DFT results

YSiGeTaO8 in I-4 / LDA / ΔH_mix relative to YGe2TaO8 (I-4) and YSi2TaO8 (I-4): -0.858 meV atom⁻¹
cuprite Cu2O, point defect Mg_Cu, 25% Mg / PBE / cell length a: 4.409 angstrom / average distance from the dopant site to its 2 nearest neighbors: 1.946 angstrom / atomic volume change ΔΩ/Ω_0: 7.132 %
Ru2CoNiAl4 in R-3m, neutral point defect V_Co, 32-atom cell, from the pure elements / PET-OMat-S (machine-learned potential) / defect formation enthalpy ΔH_f: 1.8 eV
Ge2SiN4 in I-42d, neutral point defect V_Ge, 28-atom cell, from the pure elements / PBE (remark: doubtful: it includes the strain energy of another functional's geometry) / defect formation enthalpy ΔH_f: 7.7 eV
NaAlAsI in Fmmm / PBE / CBM effective mass: 0.16 m₀
ZrSnS4 in P3m1, point defect P_S (site 4 of 4), 1 in 16 / PBE+D3(BJ) / theoretical width of the largest electronic gap close to E_F: 0.600 eV / theoretical E_gap (HOMO-LUMO): 0.000 eV
LaCrO3 in R-3c, neutral Cr vacancy, 30-atom cell / PBE / average outward breathing displacement of the defect's nearest neighbours: 0.154 angstrom / largest atomic shift in the host crystal: 0.234 angstrom
HfTiSi2 in P21/m, (010) surface, 5.6 Å film / r2SCAN / density of states within about 0.2 eV of the Fermi energy: 0.430 states/eV per atom
white tin (Sn), (100) face, 17.3 Å film / PBE+SOC / workfunction: 3.9 eV [measured: work function = 4.4 eV ((100) face)]
MgCdGa4O8 in F-43m / GFN1-xTB (tight binding) / G_VRH: 31.08 GPa / VRH Young's modulus: 83.84 GPa / highest zone-center phonon frequency of the computed cell: 542.6 cm⁻¹ / ΔH_mix relative to MgGa2O4 (Fd-3m) and CdGa2O4 (Fd-3m): -11.21 meV atom⁻¹ / VRH Poisson's ratio: 0.349 / longitudinal wave speed c_L in a polycrystal: 4.902 km/s
(100)-oriented ordered Sn0.5Ge0.5O2 surface in P-421m, 6.9 Å film / r2SCAN / VBM depth below vacuum: 8.4 eV
HfZr2CN2 in P3m1, point defect P_C, 11.1% P / PBEsol / cell length a: 3.253 angstrom / c-axis length: 7.959 angstrom / average distance from the dopant site to its 6 nearest neighbors: 2.445 angstrom / atomic volume change ΔΩ/Ω_0: 1.570 %
(100)-oriented CoNiB2 surface in P21/m, 11.1 Å film / PBEsol / surface formation energy: 2.9 J/m^2
AlIn2GaO6 in R3 / PBE / orientationally averaged effective hole mass (harmonic average): 1.689 m₀ / ΔH_mix relative to AlIn3O6 (R3) and AlGa3O6 (R3): 11.14 meV atom⁻¹
YPtCu4 in F-43m, point defect Ni_Cu, 1 in 16 / LDA / density of states within about 0.4 eV of the Fermi energy: 0.475 states/eV per atom
HfS2, neutral point defect S_Hf in a sheet, 36-atom cell, Hf-rich / PET-OMat-S (machine-learned potential) / defect formation enthalpy ΔH_f: 6.9 eV
AlCu in R-3m, neutral point defect V_Al, 32-atom cell, Al-rich / PET-OMAD-S (machine-learned potential) / defect formation enthalpy ΔH_f: 1.3 eV
Cu2ZnZrS4 in I-42m / PBEsol (remark: doubtful) / CBM effective mass: 0.71 m₀
CrMoCN in P-6m2, point defect Si_C, 1 in 8 / PBEsol / density of states within about 0.4 eV of the Fermi energy: 0.426 states/eV per atom
ZrC, (110) slab, about 8 Å thick, with Ti for the outermost Zr / PBEsol / density of states within about 0.2 eV of the Fermi energy: 0.581 states/eV per atom
(110)-oriented Nb2Mo3 surface in I4/mmm, 6.7 Å film / rev-vdW-DF2 (remark: doubtful: it includes the strain energy of another functional's geometry) / surface formation energy: 3.0 J/m^2
ordered AlP0.5As0.5 in R3m / PBEsol / lowest zone-center optical phonon frequency (negative if imaginary): 85.15 cm⁻¹ / relative permittivity ε_r (electronic contribution, averaged over directions): 8.897 / direction-averaged n(0): 2.983 / signed birefringence (n_ε − n_ω): 0.000
(11-20)-oriented wurtzite AlSb surface in P63mc, 6.5 Å film / r2SCAN / VBM depth below vacuum: 5.3 eV [measured: AlSb (phase not stated): ionisation energy = 5.22 eV (photothreshold)]
Y2GeSiO7 in Cm / PBE (remark: doubtful) / orientationally averaged effective hole mass (harmonic average): 3.008 m₀
Ag2Zn in I4/mmm, point defect Au_Zn, 1 in 9 / PBE / cell length a: 2.926 angstrom / c-axis length: 11.85 angstrom / average distance from the dopant site to its 12 nearest neighbors: 2.859 angstrom / atomic volume change ΔΩ/Ω_0: 0.978 %
NiGa2O4 in R3m, Li substituting for Ni (4-fold site), 1 in 4 / PBE / total spin magnetic moment of the cell: 1 μ_B / largest atomic spin magnetic moment: 1.600 μ_B
ε-GaTe in P-6m2, freestanding sheet, 1 layer / r²SCAN+D3(BJ) / energy of cleavage: 0.2 J/m^2
(11-20)-oriented AlH3 surface in R-3c, 6.7 Å film / HSE06@PBE / theoretical direct band gap: 3.652 eV [measured: bulk AlH3 (R-3c): optical gap = 3.72 eV (powder, UV-vis diffuse reflectance absorption edge)]
MgCdTe2 in P3m1, (11-20) surface, 4.5 Å film / PBE (remark: doubtful: it includes the strain energy of another functional's geometry) / surface formation energy: 0.2 J/m^2
HfSSe in P2/m, neutral S-on-Se antisite, 24-atom cell, from the pure elements / PBE (remark: doubtful: it includes the strain energy of another functional's geometry) / defect formation enthalpy ΔH_f: -0.5 eV
Li2PbIn in P4/mmm, neutral point defect B_i, 32-atom cell, from the pure elements / PBE (remark: doubtful) / defect formation enthalpy ΔH_f: 2.7 eV
PbFCl-type BaHCl / HSE06@PBE / theoretical band gap E_g: 4.3 eV